In2AlAs2Sb (Imm2), +1.2% uniaxial strain along [001]; DFT (LDA); average volume per atom 27.5 Å³ per atom
FeMn3Ge4 (R3), at 4 GPa; MACE-MPA-0 (machine-learned potential); average volume per atom 12.9 Å³ per atom
indium vanadate (Cmmm); SevenNet-0 (machine-learned potential); average volume per atom 11.8 Å³ per atom; vs lab value: InVO4 (Cmcm): volume 13.53 Å³/atom (diffraction)
ordered Hf0.5Ti0.5GeO4 (I-4); MACE-MPA-0+D3(BJ) (machine-learned potential); average volume per atom 10.0 Å³ per atom
Ru3ZrC (Pm-3m), at 2 GPa; DFT-r2SCAN; average volume per atom 13.4 Å³ per atom
Ni3SnPbS2 (R-3m), +3% biaxial strain in the (0001) plane; DFT-PBE; average volume per atom 18.1 Å³ per atom
lanthanum oxyiodide (P4/nmm); SevenNet-0 (machine-learned potential); average volume per atom 28.3 Å³ per atom; vs lab value: volume 26.12 Å³/atom (diffraction)
As4NI (P3m1); DFT (LDA); average volume per atom 19.8 Å³ per atom